Calculated properties

r²SCAN run on Al₇P₄Sb₃ (space group #146), biaxial ε∥ = -2%, (112̄0) plane finished: volume = 23 Å³/atom
HSE run on AlB₃N₄ (space group #8) finished: electron effective mass = 0.65 m_e
r²SCAN+rVV10 run on Tl₂Sc₂As₂O (space group #139) finished: density of states within about 0.2 eV of the Fermi level = 0.115 states/eV per atom
PET-OMAD-S (machine-learned potential) run on Na₃VTe₄ (space group #215) finished: lowest optical phonon at the zone centre (negative if imaginary) = 15.17 cm⁻¹
GGA-PBEsol run on TiPd₂ (space group #139), +3% [100] uniaxial strain, lateral dimensions fixed finished: density of states within about 0.2 eV of the Fermi level = 0.691 states/eV per atom, mean Fermi velocity = 3.267 10⁵ m/s, energy relative to the unstrained cell = 6.098 meV/atom, uniaxial stress, positive in tension = 4.889 GPa
DFT-LDA run on Sr₂Rh₂Pt (space group #71) (remark: doubtful: it includes the strain energy of another functional's geometry) finished: formation energy = -0.4 eV/atom
CHGNet 0.3.0+D3(BJ) (machine-learned potential) run on Pb₂LiCuS₂F₂ (space group #115), -3.6% (001) biaxial strain, out-of-plane dimension fixed finished: energy relative to the unstrained cell = 23.01 meV/atom, mean in-plane stress, positive in tension = -6.598 GPa
GGA-PBEsol run on Sr2ZrPbO6 (space group I4/m) finished: volume = 14 Å³/atom
DFT-LDA run on Pb₇Bi₂ (space group #162), biaxial ε∥ = -0.8%, (0001) plane finished: volume = 29 Å³/atom
rev-vdW-DF2 run on In₅Ga₃S₈ (space group #156) finished: electron effective mass = 0.15 m_e
GGA-PBEsol run on AuScO₂ (space group #166), constrained to the AgScO₂ lattice finished: bulk modulus = 149 GPa
B1WC run on Ba₃Mg₂Cu₂Bi₄ (space group #164), biaxial ε∥ = -1%, (0001) plane finished: calculated smallest direct gap = 0.654 eV
DD-PBE0 run on Hf₂N₂Se (space group #194), biaxial ε∥ = +1.6%, (0001) plane finished: calculated band gap = 1.2 eV
HSE run on Ba₂Pd₃P₃ (space group #71) finished: formation energy = -1.0 eV/atom
HSE run on K₄IrS₄ (space group #12) (remark: not the ground state) finished: formation energy = -0.8 eV/atom
r²SCAN run on LaPS (space group #62), +1.5% axial strain in the [100] direction finished: calculated band gap = 0.5 eV
HISS run on C₁₄H₂₆NiO₆ (space group #2) finished: magnetic moment = 0.0 μB/atom
GGA-PBEsol run on Ga₂AlAs₃ (space group #36), -1% axial strain in the [100] direction finished: volume = 23 Å³/atom
SCAN+rVV10 run on Fe4CoIn2 (space group R-3m) finished: magnetic moment = 1.6 μB/atom
r²SCAN run on SrMg₂Rh₄Si₄ (space group #121), at 5 GPa finished: density of states within about 0.4 eV of the Fermi level = 0.325 states/eV per atom
TM run on Pu₄As₃P (space group #221) finished: formation energy = -1.2 eV/atom
SevenNet-0 (machine-learned potential) run on Ru₃AgCu₄ (space group #8) finished: volume = 14 Å³/atom
r²SCAN run on SrCaCu₂F₈ (space group #97) finished: magnetic moment = 0.2 μB/atom
HSE run on TiPo (space group P63/mmc) finished: volume = 23 Å³/atom [observed: volume = 22.66 Å³/atom (diffraction)]